First-principles data

compound	space group	system	theory	remark	result	experiment
ordered CoNiSi$_{3.5}$Ge$_{0.5}$	Fmm2	As-on-Si substitution (site 1 of 5), 1/14 substitution	PET-OMAD-S (machine-learned potential)	-	ΔE$_{sub}$ 1.0 eV	-
C1 N1 Y1	C2/m	(010) facet, 3.7 Å thick film	PBEsol	-	workfunction 4.3 eV	-
Pb5Zr3Ti2O15	Cm	Al substituting for Pb (site 3 of 5), 1 in 5	r2SCAN	-	net spin magnetisation per cell 1 Bohr magnetons; maximum local spin moment 0.098 Bohr magnetons	-
ordered Sn$_{0.5}$Ge$_{0.5}$Te	P4/mmm	(110) facet, 12.2 Å thick film	WC	-	γ$_{surf}$ 0.2 J m-2	-
Ag2InGaTe4	I-4	Ge substituting for Ga, 1 in 4	PBE+D3	doubtful	net spin magnetisation per cell 0.461 Bohr magnetons; maximum local spin moment 0.089 Bohr magnetons	-
Al3GaN4	-	sheet	PBE	-	avg. NN distance r$_{NN}$ 1.813 Å; vertical distance between the top and bottom atoms 0.000 Å; unit-cell parameter a 6.302 Å; average nearest-neighbor distance around Al (CN = 3) 1.808 Å; average nearest-neighbor distance around Ga (CN = 3) 1.855 Å	-
ordered Zr$_{0.6}$Ti$_{0.4}$N	R$\bar{3}$m	neutral N monovacancy (site 1 of 3), 40-atom supercell	PBE	-	average DOS within approximately ±0.4 eV of the Fermi level 0.390 states/eV per atom	-
K4 P2 Zn1	R$\bar{3}$m	-	PBEsol+D3(BJ)	-	volume 31 A^3/atom	volume 34.53 Å³/atom (diffraction)
In2SeS	Pm	sheet, 2 layers	SCAN	-	ionization potential (IP) 6.1 eV	-
NaCl-type YbTe	-	(001) facet, 12.5 Å thick film	PBEsol	-	γ$_{surf}$ 0.4 J m-2	-
Ti2CSi	Pmn21	(100) surface, 6.0 Å film	PBE	-	avg. NN distance r$_{NN}$ 2.108 Å; extent of the slab's atomic coordinates along the surface normal 4.722 Å; shortest interatomic contact 1.962 Å	-
rhombohedral Bi	R-3m	-	MACE-MPA-0 (machine-learned potential)	-	volume 37 A^3/atom	volume 35.07 Å³/atom (78 K, diffraction)
S6 Sn1 Ta1 V1	P312	-	LDA	-	magnetic moment 0.1 Bohr magnetons per atom	-
ordered AlSe$_{0.5}$S$_{0.5}$	-	isolated sheet	HSE06@PBE	doubtful	electron affinity (EA) 3.7 eV	-
BiTaNbGe2Sb	Imm2	-	PBE+rVV10L	doubtful: it includes the strain energy of another functional's geometry	E$_{form}$ -0.2 eV/atom	-
NbAs2	C2/m	(110) surface, 9.3 Å film	PBE	-	calculated energy gap 0.0 eV	bulk NbAs2 (C2/m): band gap 0 eV (a metal, no gap)
2H-CdI$_2$	P$\bar{3}$m1	isolated sheet, 1L nanosheet	MS2	-	electron affinity (EA) 3.7 eV	-
Co1 Ir1 Si2	P2$_1$	(100) facet, 9.2 Å thick film	PBE	-	workfunction 4.8 eV	-
ordered In$_{0.4}$Ga$_{0.6}$As	C2	(100) facet, 18.5 Å thick film	PBE0@PBE	-	calculated minimum direct band gap 2.012 eV	In0.4Ga0.6As (alloy, F-43m): band gap 0.9 eV (polycrystal, direct, n-type, extrapolated to 0 K, optical absorption)
Bi2Sb2As3Br3	Cm	sheet, 1 layer	LDA	doubtful: it includes the strain energy of another functional's geometry	E$_{form}$ -0.2 eV/atom	-
monoclinic HfO2	P21/c	(010) surface, 10.4 Å film	PBE	-	γ$_{surf}$ 2.5 J m-2	-
Al1 Ga3 N3 P1	Cm	(010) facet, 6.7 Å thick film	PET-MAD-S 1.6 (machine-learned potential)	-	γ$_{surf}$ 0.9 J m-2	-
C1 N1 Ti1 W1	P3m1	-	PBE	-	average DOS within approximately ±0.4 eV of the Fermi level 0.312 states/eV per atom; spin polarization near the Fermi level -6.22 %; maximum local spin moment 0.579 Bohr magnetons	-
N3 V1 Zr2	P$\bar{3}$m1	neutral vanadium monovacancy, vs. pure elements, 24 atoms/cell	PBEsol	doubtful	defect formation enthalpy ΔH$_f$ 2.1 eV	-
ordered Ga$_{0.5}$Al$_{0.25}$In$_{0.25}$P	Pm	-	PBE	doubtful: it includes the strain energy of another functional's geometry	E$_{mix}$ (ref. GaAlP$_2$ and GaInP$_2$, both Pm) 10.87 meV atom⁻¹	-
3R-MoTe2	R3m	sheet, 1 layer	LDA	-	electron affinity (EA) 3.3 eV	MoTe2 (P63/mmc): electron affinity 4.14 eV (film, 5.6 nm, UPS valence edge combined with the Tauc gap)
PbSi2Ge3	I-4m2	(100) surface, 4.1 Å film	PBE	-	workfunction 4.2 eV	-
marcasite-type RuAs$_2$	-	Ir-on-Ru substitution, 1/8 substitution	PBE	doubtful	net spin magnetisation per cell 0.350 Bohr magnetons; maximum local spin moment 0.067 Bohr magnetons	-
W3MoSi8	Cmmm	-	r2SCAN	-	average DOS within approximately ±0.4 eV of the Fermi level 0.100 states/eV per atom	-
hexagonal diamond Si	P63/mmc	(0001) surface, 9.5 Å film, hydrogen-capped	PBE	-	calculated minimum direct band gap 1.392 eV	bulk Si (Fd-3m): smallest direct gap 3.3 eV (298 K)
Au1 Cu1 Ti2	P4mm	(110) facet, 9.0 Å thick film	PBEsol	-	avg. NN distance r$_{NN}$ 2.590 Å; extent of the slab's atomic coordinates along the surface normal 6.787 Å; shortest interatomic contact 2.494 Å	-
In3 P1 Sb2	P3m1	Te-on-Sb substitution (site 1 of 2), 1/8 substitution	r2SCAN	-	average DOS within approximately ±0.4 eV of the Fermi level 0.121 states/eV per atom	-